Simulation summary

formula & space group & case & measured & method & remark & result \\
\hline
RuIr & R-3m & neutral Ru-on-Ir antisite, 32-atom cell & - & DFT (PBE) & - & DOS near EF (about ±0.4 eV) 0.982 states/eV per atom \\
WTaSeTe3 & P3m1 & V substituting for W, 1 in 4 & - & DFT-LDA & doubtful & DOS near EF (about ±0.4 eV) 0.546 states/eV per atom \\
calcium disilicide (CaSi2) & - & (11-20) slab, ~10 Å thick, outermost Ca replaced by La & - & DFT (PBE) & - & average distance from each atom to its closest neighbor 2.622 Å; thickness between the outermost atoms 8.176 Å; dNN between a substituted site and the rest of the film 3.154 Å \\
Nb2Ca5SrO8 & I4/mmm & - & - & SevenNet-l3i5 (machine-learned potential) & - & maximum zone-centre vibrational frequency of the computational cell 483.8 1/cm; formation energy referenced to the Pm-3m phases of Ca3NbO4 and Sr3NbO4 9.793 meV per atom \\
Rb3CsF4 & Pm-3m & - & - & AM05 & doubtful & mh* (harmonic average over directions) 1.599 m_e \\
Ba2ZnTeO6 & Fm-3m & - & Ba2ZnTeO6 (12-layer polytype, R-3m): band gap = 3.52 eV (powder, UV-visible absorption) & DFT (PBEsol) & - & computed widest band gap in the vicinity of the Fermi level 0.676 eV; computed energy separation between the highest filled and lowest empty states 0.676 eV \\
AlGaIn2N4 & Cm & (010) surface plane, 5.0 Å thick film & - & DFT (PBE) & - & computed band-gap energy 0.7 eV \\
GaIn4P5 & Cm & neutral indium vacancy defect (site 2 of 4), 30-atom host supercell & - & DFT (PBE) & - & highest spin moment of any atom 0.133 μ_B \\
GeSnI4 & - & silver replacing tin in a sheet, 25% Ag doping & - & DFT (PBE) & - & vacuum work function 5.8 eV \\
PdPtGeSi & Pmc21 & - & - & DFT (PBEsol) & - & DOS near EF (about ±0.2 eV) 0.244 states/eV per atom \\
tetragonal yttrium dicarbide & - & (100) surface plane, 3.6 Å thick film & - & DFT-LDA & - & vacuum work function 3.9 eV \\
SnPtSe4 & C2/m & sheet, 1 layer & - & rSCAN & - & conduction band minimum below the vacuum level 4.8 eV \\